indium bismuth telluride InBi2Te4 (R3m, rhombohedral), ordered R3m structure with 10% unlike-atom pairs / GFN1-xTB (tight binding) (remark: doubtful: it includes the strain energy of another functional's geometry) / energy relative to the R-3m order with 40% unlike pairs: 59.48 meV/atom
potassium cobalt bromide KCoBr3 (P63/mmc, hexagonal), without spin polarization / DFT (PBEsol) / density of states within about 0.2 eV of the Fermi level: 1.076 states/eV per atom / energy relative to the ferromagnetic start: 368.6 meV per Co atom
FeCo2Rh (Pmm2) / PET-OMat-S (machine-learned potential) (remark: not the ground state; without LO-TO splitting) / highest zone-center phonon frequency: 237 cm⁻¹
Heusler FeCo2Ge (Fm-3m, cubic), (110)-plane biaxial strain: -3%, cell clamped out of plane / PBEsol+DMFT / largest lasting moment of a d shell in the paramagnet: 2.485 μB / largest instantaneous moment of a d shell: 2.694 μB
titanium cobalt nickel silicide Ti2CoNi2Si4 (P-3m1, trigonal) / r2SCAN+rVV10 / volume: 13.7 Å³ per atom
Pt3 S4 Se4 Zr1 (P3m1, trigonal), at p = 1 GPa / GFN1-xTB (tight binding) (remark: doubtful: it relaxed to a cell whose proportions differ from the given one's by over 8%) / volume: 18.3 Å³ per atom
MnFeCo6 (Cmmm) / DFT (PBEsol) (remark: doubtful) / longitudinal speed of sound in a polycrystal: 6.205 km/s / transverse speed of sound in a polycrystal: 3.655 km/s / elastic Debye temperature: 553.4 K
potassium aluminum selenide KAlSe2 (C2/c, monoclinic) / SCAN / hole mass (harmonic mean over directions): 1.094 m_e
tin rhenium sulfide SnReS4 (C2/m, monoclinic), at p = 2 GPa / r2SCAN-L / net magnetic moment: 0.15 μB per atom
Sb2Te3 (antimony telluride) (P-3m1, trigonal), under uniaxial strain of +1% in the [1-100] direction / HSE06+D3 / mean transverse strain: -0.232 %
V (vanadium) (Im-3m, cubic) / hybrid DFT (HSE06) / volume: 13.1 Å³ per atom [experiment: volume 13.83 Å³/atom (diffraction)]
Br6 Cs3 Sb1 (Fm-3m, cubic) / DFT (PBEsol) / volume: 45.0 Å³ per atom
CaCu3O4 (Pm-3n) / DFT-LDA / formation energy: -1.51 eV per atom
intermetallic RuCuZn2 (Fm-3m, cubic) / rMS-RPBEl / density of states within about 0.4 eV of the Fermi level: 0.463 states/eV per atom
PbHfSiO5 (C2/c) / DFT (PBEsol) (remark: doubtful) / mean electron effective mass: 1.38 electron masses
manganese ruthenium germanide MnRu4Ge3 (I4/mmm, tetragonal) / DFT (r2SCAN) / net magnetic moment: 0.00 μB per atom
Ba1 Fe1 O6 Sb2 (R3, rhombohedral) / DFT (PBEsol) / net magnetic moment: 0.40 μB per atom
SrMg6Al2 (P4/mmm), -0.75% biaxial strain in the (001) plane / TM / volume: 23.4 Å³ per atom
Cd1 Ga1 Li1 Se4 Zn1 (I-4, tetragonal), (110)-plane biaxial strain: +2.25%, cell clamped out of plane / DFT (PBEsol) / calculated smallest direct gap: 1.309 eV
niobium boride Nb3B4 (Immm, orthorhombic), (010) in-plane biaxial strain of +2.4% / vdW-DF / density of states within about 0.2 eV of the Fermi level: 0.303 states/eV per atom
mercury magnesium sulfide HgMg4S5 (I-4, tetragonal) / DFT (PBEsol) / mean electron effective mass: 0.26 electron masses
InBi (indium bismuthide) (P4/nmm, tetragonal), (110) in-plane biaxial strain of +1.6% / DFT (r2SCAN) / calculated band gap: 0.00 eV
intermetallic ScRhNiSn (I-4m2, tetragonal), at the lattice parameters of ScRhPtSn / DFT (r2SCAN) / mean Fermi velocity: 2.269 10⁵ m/s / largest spin moment on one atom: 0.002 μB
C3 Lu1 N6 Sc1 (Cm, monoclinic) / DFT (r2SCAN) (remark: doubtful) / hole mass (harmonic mean over directions): 1.329 m_e
Mg3 Pb2 S4 Se2 Zn1 (P1, triclinic) / DFT (r2SCAN) / hole mass (harmonic mean over directions): 1.421 m_e
Ba2 F1 Ni1 O3 (P4/nmm, tetragonal) / hybrid DFT (HSE06) / density of states within about 0.4 eV of the Fermi level: 0.198 states/eV per atom / spin polarisation near the Fermi level: 59.51 % / shear modulus (Hill average): 39.41 GPa / Young's modulus (Hill average): 102.4 GPa / elastic constant C11: 140.0 GPa / elastic constant C12: 58.55 GPa
As3 Ge2 Hg2 P1 (C2, monoclinic) / MACE-MPA-0 (machine-learned potential) (remark: without LO-TO splitting) / highest zone-center phonon frequency: 289 cm⁻¹
tungsten cobalt silicide WCo3Si4 (R3, rhombohedral) / hybrid DFT (HSE06) / volume: 11.8 Å³ per atom
intermetallic MgSnBi2 (P4/mmm, tetragonal) / DFT-LDA (remark: doubtful: it includes the strain energy of another functional's geometry) / formation energy: -0.03 eV per atom
Bi1 Co2 O8 Sb1 (Immm, orthorhombic) / mBEEF / density of states within about 0.4 eV of the Fermi level: 0.231 states/eV per atom
CoAlSi (Pnma) / PBEsol+DMFT / largest lasting moment of a d shell in the paramagnet: 0.085 μB / largest instantaneous moment of a d shell: 1.302 μB / mass enhancement of the quasiparticles: 1.172
intermetallic FeCo2NiPd (P-1, triclinic), ordered P-1 structure with 80% unlike-atom pairs / MS1 (remark: doubtful: the cells may be in different spin or electronic states, so their differences needn't come from the stated change) / density of states within about 0.4 eV of the Fermi level: 0.678 states/eV per atom / spin polarisation near the Fermi level: -57.86 % / largest spin moment on one atom: 2.823 μB